Simulation summary

At the PBE level, CuAu-ordered In0.5Ga0.5P (space group P-4m2) (under biaxial strain of +1.5% in the (001) plane) shows a cell volume per atom of 23.9 Å3/atom.
According to MACE-MPA-0 (machine-learned potential), ordered In0.75Ga0.25As (space group R3m) (under biaxial strain of +0.8% in the (0001) plane) has a cell volume per atom of 28.6 Å3/atom.
According to LDA, Sn2SiO2 (space group I-4m2) has a cell volume per atom of 18.4 Å3/atom.
At the MACE-MPA-0 (machine-learned potential) level, Nb5HfN6 (space group P-6m2) (under uniaxial strain of +1.2% in the [11-20] direction) shows a cell volume per atom of 11.0 Å3/atom.
At the PBEsol level, Ni2BaAsSb (space group I4mm) (under uniaxial strain of +3% in the [001] direction) shows a cell volume per atom of 21.2 Å3/atom.
At the PET-OMat-S (machine-learned potential) level, Al3Cd5 (space group Amm2) shows a cell volume per atom of 21.3 Å3/atom.
According to MACE-MPA-0 (machine-learned potential), ordered Hg0.5Cd0.5S0.5Te0.5 (space group P3m1) has a cell volume per atom of 31.9 Å3/atom.
According to PET-OMat-S+D3(BJ) (machine-learned potential), Sn3HfS8 (space group R-3m) (under uniaxial strain of -1.5% in the [1-100] direction) has a cell volume per atom of 22.7 Å3/atom.
At the PBE level, wurtzite Si0.5Ge0.5 (space group P63mc) (under uniaxial strain of -1% in the [1-100] direction) shows a cell volume per atom of 21.8 Å3/atom.
According to r2SCAN, Pb3MnSe2Te2 (space group Pm) (remark: not the ground state) has a cell volume per atom of 31.6 Å3/atom.
According to PET-MAD-S 1.6 (machine-learned potential), ordered Sb0.5P1.5Ga (space group Imm2) (at p = 8 GPa) has a cell volume per atom of 17.1 Å3/atom.
According to PBEsol, rhombohedral GeTe (under biaxial strain of -1% in the (11-20) plane) has a cell volume per atom of 25.8 Å3/atom. In experiments on unstrained GeTe (Fm-3m), the volume is 27.27 Å³/atom (diffraction).
At the PBEsol level, CuCoSi2 (space group Pmc21) (under biaxial strain of +2% in the (001) plane) shows a cell volume per atom of 12.4 Å3/atom.
According to CHGNet 0.3.0 (machine-learned potential), Li2BiNbO6 (space group R3) has a cell volume per atom of 11.7 Å3/atom.
At the SevenNet-l3i5 (machine-learned potential) level, SnSi2O6 (space group C222) (at p = 2 GPa) shows a cell volume per atom of 16.1 Å3/atom.
At the MACE-MPA-0 (machine-learned potential) level, La2NiSiO6 (space group P4/mmm) (at 6 GPa) (remark: not the ground state) shows a cell volume per atom of 11.0 Å3/atom.
At the PBEsol level, RuCuAl2 (space group P4/mmm) shows a cell volume per atom of 13.1 Å3/atom.
According to GFN1-xTB (tight binding), In3P2As (space group Cm) (under biaxial strain of -2% in the (001) plane) has a cell volume per atom of 26.5 Å3/atom.
According to SevenNet-l3i5 (machine-learned potential), LaYSc2O6 (space group P3m1) has a cell volume per atom of 13.4 Å3/atom.
According to PBE, Hf3Ru2 (space group P63/m) has a cell volume per atom of 19.9 Å3/atom.
At the PET-OMAD-S (machine-learned potential) level, Cd2MgTe3 (space group P3m1) shows a cell volume per atom of 33.9 Å3/atom.
According to PBEsol, PtSi (space group Fm-3m) (at p = 12 GPa) has a cell volume per atom of 14.7 Å3/atom. When PtSi (Pnma) at ambient pressure is measured, the volume is 14.79 Å³/atom (diffraction).
According to PET-MAD-S 1.6+D3(BJ) (machine-learned potential), zinc-blende CdS (space group F-43m) has a cell volume per atom of 25.0 Å3/atom. In the lab, it shows a volume of 24.81 Å³/atom (diffraction).
At the r2SCAN level, MoWTiTa (space group Pmmn) (under uniaxial strain of -1.5% in the [100] direction) shows a cell volume per atom of 16.3 Å3/atom.